Computed values

AM05 predicts that LiBa2CuSb2 (space group P-6m2, No. 187) has a computed minimum direct band gap of 0.498 eV. HSE06 predicts that CsZn4BiAs2 (space group P4/mmm) (at 1 GPa) (remark: doubtful) has a computed minimum direct band gap of 0.213 eV. HSE06 gives BaInGeH (space group P3m1, No. 156) a computed minimum direct band gap of 0.820 eV. LC-ωPBE gives SrCaPb2TeS3 (space group Pm, No. 6) (using the SrCaSn2TeS3 cell parameters) a computed minimum direct band gap of 6.467 eV. GW (G0W0 from HSE06) predicts that BaFCl (space group P4/nmm, No. 129) has a computed minimum direct band gap of 8.540 eV. mTASK predicts that BCT-zinc oxide has a computed minimum direct band gap of 2.187 eV. Experimentally, ZnO (P63mc) has a band gap of 3.4 eV (298 K). DD-RSH-CAM predicts that GaAl4P5 (space group I-4) has a computed minimum direct band gap of 2.843 eV. HSE12s gives Tl2LiIrCl6 (space group I4/m, No. 87) a computed minimum direct band gap of 3.196 eV, a directional harmonic mean hole mass ⟨1/mh*⟩⁻¹ of 1.433 m0, a VRH shear modulus G of 7.03 GPa, an E_VRH of 19.32 GPa, an elastic tensor component C11 of 46.93 GPa and an elastic tensor component C12 of 14.81 GPa. rVV10 gives W4S3Se5 (space group P3m1, No. 156) (biaxially strained by -1.2% in the (0001) plane) a computed minimum direct band gap of 0.735 eV. HSE06 gives Ag4TiTe4 (space group I-42m, No. 121) (biaxially strained by -1.5% in the (110) plane) a computed minimum direct band gap of 1.871 eV, a strain energy per atom of 2.763 meV per atom and an avg. in-plane stress (+ = tension) of -0.991 GPa. HISS+SOC gives In3GaAs3Sb (space group Pm) (+1.5% uniaxial strain along [001], other dimensions held) (remark: doubtful: the gap is so narrow that the bands may be crossed or inverted) a computed minimum direct band gap of 0.129 eV. mBEEF predicts that Ag2Sc2S3Se (space group C2, No. 5) (biaxially strained by -1% in the (001) plane) has a computed minimum direct band gap of 2.408 eV. HSE06 gives Rb2NaAgTiS4 (space group C222, No. 21) (using the Rb2NaAgTiSe4 cell parameters) a computed minimum direct band gap of 2.941 eV. HSE06 predicts that Cu2SiS3 (space group Cmc21) (+1.5% biaxial strain in the (010) plane) has a computed minimum direct band gap of 2.566 eV. When unstrained Cu2SiS3 (Cc) is measured, the band gap is 2.56 eV (powder). r²SCAN gives Mg3STe2 (space group P-3m1, No. 164) (biaxially strained by -1% in the (10-10) plane) a computed minimum direct band gap of 1.909 eV. DD-r2SCANH predicts that In3GaAl2N6 (space group P3m1, No. 156) (+2.4% (0001) biaxial strain, out-of-plane dimension fixed) has a computed minimum direct band gap of 1.879 eV. evGW0@r2SCAN gives chalcopyrite BeSiAs2 a computed minimum direct band gap of 1.693 eV. M06-SX predicts that FrNa2AsSe4 (space group I-42m, No. 121) (using the FrNa2AsS4 cell parameters) has a computed minimum direct band gap of 2.538 eV. v2-sregTM predicts that HfPtSSe3 (space group P3m1, No. 156) has a computed minimum direct band gap of 1.125 eV. HSE06 gives Pb2Cd2SSe3 (space group Pm, No. 6) a computed minimum direct band gap of 1.032 eV. DD-RSH-CAM+SOC gives Ag2HgSiS2Se2 (space group Fmm2) a computed minimum direct band gap of 1.563 eV. HSE06 gives Ti2SiGeO8 (space group I-4m2, No. 119) (using the Sn2SiGeO8 cell parameters) a computed minimum direct band gap of 3.857 eV. HSE12 predicts that Rb4Li2BiSb (space group Amm2, No. 38) (-1.5% [001] uniaxial strain) has a computed minimum direct band gap of 1.408 eV, a strain energy per atom of 0.469 meV per atom and a uniaxial stress (tension positive) of -0.247 GPa. DD-r2SCANH gives AlIn3GeO8 (space group Cm, No. 8) a computed minimum direct band gap of 4.301 eV. HSE06 gives Pb2HgZnTe4 (space group Pmm2, No. 25) a computed minimum direct band gap of 0.600 eV. DSH gives InGaAlP3 (space group Cm, No. 8) a computed minimum direct band gap of 2.544 eV. HSE06 predicts that Rb2PoBr6 (space group I4/m, No. 87) has a computed minimum direct band gap of 3.733 eV. HSE06 predicts that B2PAs (space group I-42d, No. 122) (biaxially strained by +1.6% in the (100) plane) has a computed minimum direct band gap of 2.077 eV. TASK predicts that CdAl2O4 (space group P-42m) has a computed minimum direct band gap of 4.418 eV. HSE06 predicts that ScNbO4 (space group Cmc21) has a computed minimum direct band gap of 4.573 eV. As measured, ScNbO4 (monoclinic wolframite-type, P2/c) has a band gap of 4.8 eV (powder, UV-vis diffuse reflectance). r2SCAN0 predicts that antiperovskite Ca3SnO (space group Pm-3m) has a computed minimum direct band gap of 1.139 eV. rMS-RPBEl predicts that SnSiO4 (space group Cmmm) has a computed minimum direct band gap of 2.290 eV.